First-principles data

LaYAu4 in P4/mmm, no. 123, (1 0 1) face, t_film = 10.4 Å; DFT-LDA; N(E) within ~0.2 eV of E_F: 0.513 states/eV per atom
HfSbTe in Immm, no. 71, (1 0 0) face, t_film = 7.7 Å; r²SCAN; N(E) within ~0.2 eV of E_F: 0.430 states/eV per atom
Ta3W2Mo3 in Immm, (100) surface, 6.4 Å film; HSE (remark: doubtful: the cells may differ in a second way, such as a distortion that only some of them made, so their differences needn't come from the stated change); N(E) within ~0.2 eV of E_F: 0.794 states/eV per atom
ε-Ag3Sn in Pmmn, (100) surface, 7.2 Å film; r²SCAN (remark: doubtful); N(E) within ~0.2 eV of E_F: 0.288 states/eV per atom
Co5NiCu in R3m, (11-20) surface, 6.1 Å film; GGA-PBEsol; N(E) within ~0.2 eV of E_F: 1.093 states/eV per atom; spin polarization P close to the Fermi level: -73.81 %; maximum local spin moment: 1.892 μB
TiZnGa in P63/mmc, no. 194, (11-20) face, t_film = 4.2 Å; GGA-PBEsol; N(E) within ~0.2 eV of E_F: 1.190 states/eV per atom
CuGaAl in P4/nmm, no. 129, (1 0 0) face, t_film = 10.2 Å; r²SCAN (remark: doubtful); N(E) within ~0.2 eV of E_F: 0.271 states/eV per atom
RhNi4Al5 in P4/mmm, (110) surface, 8.2 Å film; r2SCAN+rVV10; N(E) within ~0.2 eV of E_F: 0.512 states/eV per atom
ScHfIrPd in F-43m, no. 216, (1 1 0) face, t_film = 6.9 Å; HISS+SOC; N(E) within ~0.2 eV of E_F: 0.575 states/eV per atom
Cu5Sn in Cmmm, (100) surface, 7.6 Å film; r2SCAN+SOC; N(E) within ~0.2 eV of E_F: 0.311 states/eV per atom
Ir3Co in R-3m, (11-20) surface, 6.7 Å film; PBEsol+SOC; N(E) within ~0.2 eV of E_F: 1.386 states/eV per atom; maximum local spin moment: 1.770 μB; largest magnitude of the atomic orbital moment μ_L: 0.078 μB
Heusler NbNi2Sn, (1 1 0) face, t_film = 10.8 Å; HSE; N(E) within ~0.2 eV of E_F: 0.365 states/eV per atom
UCu2Si2 in I4/mmm, no. 139; r²SCAN; N(E) within ~0.2 eV of E_F: 0.562 states/eV per atom; spin polarization P close to the Fermi level: 65.72 %; maximum local spin moment: 2.332 μB; vs experiment: ordered moment = 2 μB (for U, neutron powder diffraction)
V5Se2S2 in C2/m, (001) surface, 12.9 Å film; r²SCAN; N(E) within ~0.2 eV of E_F: 0.809 states/eV per atom
SnMoS3Se in C2/m, no. 12, 2D sheet, 1 layer thick; r2SCAN+rVV10; N(E) within ~0.2 eV of E_F: 0.341 states/eV per atom
TaCu5 in P4/mmm, no. 123; OFR2; N(E) within ~0.2 eV of E_F: 0.510 states/eV per atom
δ-Cr; GGA-PBEsol; N(E) within ~0.2 eV of E_F: 0.666 states/eV per atom
Ag5SnSe6 in C2/m, no. 12, (0 1 0) face, t_film = 11.6 Å; r²SCAN; N(E) within ~0.2 eV of E_F: 0.490 states/eV per atom
Ti3V2N4 in C2/m, no. 12, (0 0 1) face, t_film = 18.6 Å; r2SCAN+D3(BJ)-ATM; N(E) within ~0.2 eV of E_F: 0.502 states/eV per atom
BaFe2H6 in P6/mmm, no. 191, (10-11) face, t_film = 6.2 Å; GGA-PBEsol; N(E) within ~0.2 eV of E_F: 0.258 states/eV per atom; spin polarization P close to the Fermi level: -63.22 %; maximum local spin moment: 2.436 μB
LaNi2In in P63/mmc, no. 194, (11-20) face, t_film = 11.0 Å; r²SCAN; N(E) within ~0.2 eV of E_F: 0.678 states/eV per atom
NbCo in P63/mmc, (10-10) surface, 12.9 Å film; GGA-PBEsol; N(E) within ~0.2 eV of E_F: 1.336 states/eV per atom
In5Sn6 in C2/m, no. 12, (1 1 0) face, t_film = 10.8 Å; GGA-PBEsol; N(E) within ~0.2 eV of E_F: 0.449 states/eV per atom
Fe3Ir, (100) slab, ~8 Å thick ({0001} of the parent hexagonal lattice), outermost Fe replaced by Mn; GGA-PBEsol (remark: doubtful); N(E) within ~0.2 eV of E_F: 1.170 states/eV per atom; spin polarization P close to the Fermi level: -9.83 %; maximum local spin moment: 2.485 μB